DFT results

We ran GGA-PBE on monoclinic Zn₃As₂O₈ (C2/c) (at the lattice parameters of Zn₃P₂O₈) and found that its electron effective mass is 0.36 m_0.
We ran HSE03 on orthorhombic ordered Sc₀.₈Al₀.₂N (Immm) and found that its computed band gap is 1.07 eV.
In experiments on HfO2 (P21/c), the volume is 11.53 Å³/atom (diffraction). We ran GGA-PBEsol on o-hafnia (Pca2₁) and found that its average volume per atom is 11.0 Å³/atom.
We ran PET-OMat-S (machine-learned potential) on trigonal Pb₅Ge₁₁ (P3m1) (+3% biaxial strain parallel to (0001), zero out-of-plane strain) and found that its total energy per atom referenced to zero strain is 16.12 meV per atom and its mean in-plane stress σ∥ (positive = tensile) is 2.720 GPa.